According to GGA-PBEsol, AgNiRh₃ [Cm] has a ρ_calc of 11.62 g/cm3, a mean nearest-neighbour (NN) spacing of 2.602 Å, an a of 8.924 Å, a unit-cell edge length b of 2.692 Å, a c-axis lattice parameter of 6.580 Å and a conventional-cell β of 120.7 °.

According to r²SCAN, TiPd4Ge3 [I4/mmm] has a cell volume per atom of 15 Å³/atom.

At the LDA (VWN) level, CuF₆Zr [P1̄] shows a highest spin moment of any atom of 0.000 μB.

According to GGA-PBEsol, ordered Mg₀.₅Zn₀.₅S₀.₅Se₀.₅ [R3m] has a lowest Γ-point phonon frequency excluding acoustic modes (imaginary reported as negative) of 66.58 cm⁻¹.

In experiments on unstrained O2Sn (P42/mnm), the band gap is 3.6 eV (300 K, optical). According to LDA, rutile O₂Sn (+2.25% shear deformation between [110] and [001]) has a calculated smallest direct gap of 0.985 eV.

According to r²SCAN, Pb2FeWO6 [Fm-3m] has a formation enthalpy of -1.8 eV atom⁻¹.

At the SOGGA level, AlFeTa₃V₇ [P3m1] (using the Ta₃Mn₇FeAl cell parameters) shows a calculated band gap Eg of 0.0 eV.

At the GFN1-xTB (tight binding) level, NbWS2Se2 [P-3m1] (remark: doubtful: it relaxed to a cell whose proportions differ from the given one's by over 8%; without LO-TO splitting) shows an ω_max(Γ) of 413 cm⁻¹.

At the GGA-PBEsol level, D022 Pt₃V shows an aggregate compressional wave velocity VP of 4.926 km s⁻¹, a vt (polycrystal) of 2.604 km s⁻¹ and a θD from the mean sound velocity of 356.2 K.

According to AM05, In₃Te₈Y₃Zr [R3̄m] has a calculated band gap Eg of 0.0 eV.

At the PET-OMat-S (machine-learned potential) level, Cu₂NiSn [P4/nmm] shows a bulk modulus K of 127 GPa.

According to GGA-PBEsol, C₄Nb₂TaW [R3m] (remark: without LO-TO splitting) has an ω_max(Γ) of 679 cm⁻¹.

Measurements on unstrained O5V2 (orthorhombic alpha-O5V2, Pmmn) find an optical gap of 2.47 eV (powder, UV-Vis absorption). According to HSE06+D3(BJ), beta-O₅V₂ [P2₁/m] (+3% [010] uniaxial strain, lateral dimensions fixed) has a calculated band gap Eg of 2.7 eV.

At the rVV10 level, C4Br4S3 [P-1] shows a bulk modulus K of 15 GPa.

At the N12 level, Zr3VO [Cmcm] (spins alternating (001) planes) (remark: doubtful: it includes the strain energy of another functional's geometry) shows an energy relative to the ferromagnetically initialized configuration of 24.10 meV per V atom.

At the GGA-PBEsol level, AuHgSc [P6₃/mmc] shows an average DOS within approximately ±0.4 eV of the Fermi level of 0.537 states/eV per atom and an energy per atom referenced to the P6̄2m structure of -29.11 meV per atom.